We ran HSE06 hybrid DFT on GaBNP (space group P3m1, no. 156) (biaxially strained by -4.5% in the (101̄0) plane) and found that its computed band gap is 1.36 eV.
We ran SCAN+rVV10 on LiTaNb2O8 (space group Cm) and found that its formation energy is -2.93 eV per atom.
We ran HSE06 hybrid DFT on Ga7Sb5As2 (space group R3m) (at 1 GPa) and found that its computed smallest direct gap is 0.250 eV.
When La₂HfZrO₇ (space group Cm, no. 8) is calculated with DFT (PBEsol) (remark: without LO-TO splitting), the highest zone-center phonon is 779 cm⁻¹.
When SrCuTeF (space group P4/nmm, no. 129) (-2.4% [100] uniaxial strain) is calculated with DFT (PBEsol), the computed band gap is 1.39 eV.
We ran EAM (force field) on Pt₂AgAu (space group P2/m, no. 10) and found that its volume is 15.6 Å³ per atom.
When Rb2K2SeS (space group Pmn21) (+1% biaxial strain in the (010) plane, other dimensions held) is calculated with HSE06 hybrid DFT, the computed band gap is 3.00 eV.
When Zn₄SeSPo₂ (space group I4̄, no. 82) is calculated with PET-MAD-S 1.6+D3(BJ) (machine-learned potential), the elastic constant C44 is 32.43 GPa, the Poisson's ratio (Hill average) is 0.315, the longitudinal speed of sound in a polycrystal is 3.660 km/s, the transverse speed of sound in a polycrystal is 1.903 km/s and the elastic Debye temperature is 215.8 K.
We ran PBEsol+DMFT on MnRhPtSn (space group F4̄3m, no. 216) and found that its computed band gap is 0.00 eV.
When TiAuIn₂ (space group P4/mmm, no. 123) is calculated with HSE12s+SOC, the computed band gap is 0.00 eV.
We ran PET-OMAD-S (machine-learned potential) on wurtzite InP (space group P63mc) and found that its volume is 25.4 Å³ per atom. When InP (F-43m) is measured, the volume is 25.41 Å³/atom (diffraction).
We ran MACE-MPA-0 (machine-learned potential) on Ta₂NbV₃Mn₆ (space group Cmmm, no. 65) and found that its transverse speed of sound in a polycrystal is 2.973 km/s and its elastic Debye temperature is 420.5 K.
When Zr₂SSeTe₂ (space group P3m1, no. 156) (+1.6% axial strain along [112̄0] at fixed cross-section) is calculated with r2SCAN+D3(BJ), the density of states within about 0.2 eV of the Fermi level is 0.373 states/eV per atom, the energy relative to the unstrained cell is 2.115 meV/atom and the uniaxial stress, positive in tension is 1.585 GPa.
We ran r2SCAN+D3(BJ) on Sb₃GaSe₃STe₂ (space group Cm, no. 8) (remark: doubtful) and found that its mean electronic relative permittivity is 15.92 and its long-wavelength refractive index (mean over directions) is 3.990.
We ran HSE06 hybrid DFT on Ga₄N₂PAs (space group P3m1, no. 156) (remark: doubtful: it includes the strain energy of another functional's geometry) and found that its formation energy is -0.21 eV per atom.
When FrBe₂BO₃F₂ (space group R32, no. 155) is calculated with r2SCAN meta-GGA, the electron effective mass is 0.45 electron masses.